DFT results

Ho4Sb3 (space group I-43d) by DFT (r2SCAN) => density 8.99 g/cm³, energy above competing phases 45 meV/atom, states at Fermi level 0.92 per eV per atom
scheelite-type barium molybdate(001) slab by DFT (r2SCAN) => ionization potential 7.14 eV
Ba2Ti3Nb4O18 (space group P21/c) by DFT (r2SCAN) => density 5.21 g/cm³, energy above competing phases -3 meV/atom, cohesive energy 6.71 eV/atom
Hf3Se5 (space group P31m) by r2SCAN+rVV10 => energy of formation -1.23 eV per atom
In4GeAs2S(102) slab (space group I-4) by r2SCAN+rVV10 => surface energy 0.66 J/m²
Ta2NiS4 (space group P-3m1), (0001) surface by r2SCAN+rVV10 => surface energy 0.20 J/m²
MgWN2 (space group P63/mmc) by DFT (r2SCAN) => mean surface energy of the equilibrium shape 2.82 J/m², share of the equilibrium shape on its main form of face 38 %, flatness of the equilibrium shape 1.04, elongation of the equilibrium shape 1, sphericity of the equilibrium shape 0.95, formation energy of a 5 nm particle -0.861 eV per atom
AuAsN2 (space group I-42d), (103) surface by DFT (r2SCAN) (remark: perhaps lowered by a distortion) => surface energy 0.35 J/m²
wurtzite-stannite copper cadmium germanium sulfide(010) slab (space group Pmn21) by band alignment (HSE06, as a correction to r2SCAN+rVV10) => limiting barrier from InP by HSE06 0.07 eV, barrier for holes from InP by HSE06 at the most stable face 0.23 eV, barrier for electrons from InP by HSE06 at the most stable face 0.07 eV
BiScO4 (space group P2/c) by hybrid DFT (HSE06) => computed band gap 2.56 eV
Ba4Ti3O10 (space group Fmm2) by hybrid DFT (HSE06) => computed band gap 3.72 eV
dipotassium tungstate (K2WO4) (space group C2/m) by DFT (r2SCAN) => volume 18.3 Å³ per atom [measured: volume 18.36 Å³/atom (diffraction)]
zinc-blende gallium(III) phosphide by r2SCAN+rVV10 => bulk modulus 90 GPa [measured: bulk modulus 88 GPa (zincblende)]
Ni6InTe2 (space group I-4m2) by r2SCAN+rVV10 (remark: with most of the surface rearranged) => mean surface energy of the equilibrium shape 0.50 J/m², share of the equilibrium shape on its main form of face 66 %, flatness of the equilibrium shape 4.569, elongation of the equilibrium shape 1, sphericity of the equilibrium shape 0.66, formation energy of a 5 nm particle 0.037 eV per atom
zinc-blende GaSb (space group F-43m) by DD-RSH-CAM => computed band gap by DD-RSH-CAM 1.11 eV [measured: band gap 0.81 eV (zincblende, 4 K)]
NdAsO4 (space group I41/a) by DFT (r2SCAN) => density 6.16 g/cm³, energy above competing phases -187 meV/atom
Ba3Sc4O9 (space group R-3m), (01-12) surface by DFT (r2SCAN) => ionization potential 4.36 eV
face-centered cubic elemental silver(111) slab by DFT (r2SCAN) => surface energy 0.91 J/m² [measured: Ag (Fm-3m): mean surface energy 1.14 J/m²]
Y2NiGa (space group P21/m) by DFT (r2SCAN) => volume 21.9 Å³ per atom
SrAu2SnS4 (space group C2221), (023) surface by DFT (r2SCAN) (remark: perhaps lowered by a distortion) => surface energy 0.31 J/m²
Sc4HfN5 (space group C2/m), neutral vacancy on the N sublattice, N-rich by DFT (r2SCAN) => defect formation energy 4.46 eV
KCd(CO3)F (space group P-6c2) by DD-r2SCANH with spin-orbit coupling => computed band gap 7.45 eV [measured: KCd(CO3)F (P-6m2): optical gap 5.11 eV (powder, diffuse reflectance)]
full-Heusler ScPd2Pb by DFT (r2SCAN) => density 10.56 g/cm³, energy above competing phases 9 meV/atom, cohesive energy 4.46 eV/atom, states at Fermi level 0.44 per eV per atom
MnZn15 (space group P-6m2), (10-10) surface by DFT (r2SCAN) (remark: on the second side of (10−10), next to Mn and Zn) => energy of H2O's fragments side by side in r2SCAN -0.18 eV
YZr3N4 (space group Pm-3m) by DFT (r2SCAN) => bulk modulus 238 GPa
CaLa2Se4 (space group I-42d) by QSGW => least direct gap by QSGW 3.32 eV
scheelite-type calcium molybdate by r2SCANh => energy of formation -2.73 eV per atom [measured: formation enthalpy -1545 kJ/mol (298.15 K, solution calorimetry and solubility)]
CdInAsS (space group R3m) by hybrid DFT (HSE06) => computed least direct gap 0.91 eV
Ba3InN (space group Pm-3m) by DFT (r2SCAN) => density 5.12 g/cm³, energy above competing phases 86 meV/atom, cohesive energy 3.18 eV/atom, states at Fermi level 0.67 per eV per atom
KRuO4 (space group I41/a) by hybrid DFT (HSE06) => computed band gap 1.62 eV
BaCu4S4(01-11) slab (space group P-3m1) by DFT (r2SCAN) => work function 3.82 eV
HfZrC(100) slab (space group C2/m) by DFT (r2SCAN) => work function 4.50 eV